| Formula | Symmetry | System | measured | Theory | Remark | Result |
|---|---|---|---|---|---|---|
| GeSi7 | P-43m | -3.6% biaxial strain in the (001) plane, other dimensions held | - | DFT-PBE | - | mean distance to the nearest neighbour 2.323 Å; shortest distance from Si to its first shell of neighbours 2.319 Å; longest distance from Si to its first shell of neighbours 2.358 Å |
| Ni7Au | P4/mmm | -1.5% biaxial strain in the (001) plane | - | DFT-PBE | - | volume 12 Å³ per atom |
| Al | - | - | volume 16.41 Å³/atom (diffraction) | SCAN | - | volume 16 Å³ per atom |
| Ni2GaSb | Pmn21 | uniaxial strain ε = +1.2% along [001] | - | DFT-PBE | - | density of states within about 0.2 eV of the Fermi level 0.325 states/eV per atom |
| wurtzite HgTe | - | fixed CdTe cell | unstrained HgTe (F-43m): bulk modulus 47.59 GPa | SevenNet-l3i5 (machine-learned potential) | - | bulk modulus 36 GPa |
| Sn2Si3 | R3m | - | - | DFT-PBE | doubtful | density of states within about 0.2 eV of the Fermi level 0.023 states/eV per atom |
| LaAgZnAs2 | P3m1 | +1.8% shear deformation between [1-100] and [0001] | - | HSE06@PBE | - | calculated band gap 0.7 eV |
| Mn6SnBi | P-6m2 | (11-20)-plane biaxial strain: -3%, cell clamped out of plane | - | DFT-PBE | - | net magnetic moment 1.2 μB per atom |
| BaAl2HfO6 | I-42m | - | - | MACE-MPA-0 (machine-learned potential) | - | lowest optical phonon at the zone centre (negative if imaginary) -217.6 cm⁻¹ |
| Ru2PtAg | P3m1 | at 4 GPa | - | DFT-r2SCAN | - | density of states within about 0.4 eV of the Fermi level 0.652 states/eV per atom |
| NiO2 | R-3m | +1.2% biaxial strain in the (0001) plane | - | DFT (LDA) | - | calculated band gap 0.7 eV |
| Bi3SbSe6 | - | atomically thin sheet, +2% in-plane uniaxial strain perpendicular to the shortest lattice vector, other dimensions fixed | - | rSCAN | doubtful | ionization potential 6.0 eV |
| NiCu2AuSn2 | I4mm | - | - | PET-OMat-S (machine-learned potential) | - | shear modulus (Hill average) 33.52 GPa; Young's modulus (Hill average) 90.52 GPa; elastic constant C11 128.3 GPa; elastic constant C12 79.50 GPa; elastic constant C13 90.96 GPa; elastic constant C33 126.9 GPa |
| NbWSSe3 | P3m1 | - | - | LAK | - | density of states within about 0.2 eV of the Fermi level 0.432 states/eV per atom |
| AuGaTe2 | I4/mcm | - | - | PET-MAD-S 1.6 (machine-learned potential) | doubtful: it relaxed to a cell whose proportions differ from the given one's by over 8% | formation energy 0.0 eV per atom |
| Co2CuAl3 | C2/m | biaxial ε_∥ = -1.2%, (001) plane | - | DFT-PBE | - | density of states within about 0.2 eV of the Fermi level 0.608 states/eV per atom; spin polarisation near the Fermi level -27.10 %; largest spin moment on one atom 0.562 μB; energy relative to the unstrained cell 3.104 meV/atom; mean in-plane stress, positive in tension -3.240 GPa |
| ScB2N3 | C2/m | fixed AlB2N3 cell | - | DFT (LDA) | - | calculated smallest direct gap 1.458 eV |
| HgIn2Te4 | Fmm2 | - | HgIn2Te4 (I-4): volume 33.81 Å³/atom (diffraction) | DFT-r2SCAN | - | volume 36 Å³ per atom |
| ScPbPBr2 | P-6m2 | under 4.5 GPa | - | DFT (LDA) | - | calculated smallest direct gap 0.757 eV |
| Ge2SnN4 | R3m | - | - | DFT-PBE | - | formation energy 0.2 eV per atom |
| YSc2InN4 | P2/m | biaxial ε_∥ = +1.2%, (001) plane | - | DFT-HSE06 | - | calculated band gap 1.9 eV |
| EuAl2Si2 | P-3m1 | uniaxial strain ε = +1.5% along [0001] | - | DFT-PBE | doubtful | density of states within about 0.2 eV of the Fermi level 0.612 states/eV per atom; spin polarisation near the Fermi level 77.18 % |
| Ge2As2Te5 | P-3m1 | - | - | HSE06@PBE | doubtful: the k-points may have missed a band edge, or a crossing of bands | calculated band gap 0.5 eV |
| elpasolite K2NaAlF6 | - | biaxial ε_∥ = +1.5%, (111) plane | - | DFT-PBE | - | mean electron effective mass 0.54 electron masses |
| Pt7Li | Fm-3m | fixed Pt7Cu cell | - | DFT-PBE | - | density of states within about 0.2 eV of the Fermi level 1.167 states/eV per atom |
| SiGe | P-6m2 | uniaxial strain ε = -1% along [11-20] | - | DFT-PBEsol | - | mean transverse strain 0.186 % |
| Li2SrHfGe2 | P-62m | uniaxial strain ε = -3.6% along [11-20] | - | DFT-PBE | - | lattice constant a 6.894 Å; lattice constant c 8.970 Å; density 5.862 g/cm³; mean distance to the nearest neighbour 2.740 Å; shortest distance from Li to its first shell of neighbours 2.622 Å; longest distance from Li to its first shell of neighbours 2.860 Å |
| KAuSeO6 | P312 | at 12 GPa | - | HSE06@PBE | - | calculated smallest direct gap 3.209 eV |
| TaZn2 | Fd-3m | - | - | r2SCAN+SOC | - | volume 15 Å³ per atom |
| Ti6IrAu | Pm-3 | - | - | PET-MAD-S 1.6 (machine-learned potential) | - | formation energy -0.5 eV per atom |
| HfTiMo2Si8 | Pm | - | - | DFT-r2SCAN | - | volume 15 Å³ per atom |
| cubic perovskite CsMgF3 | - | - | - | PET-MAD-S 1.6 (machine-learned potential) | - | bulk modulus 74 GPa |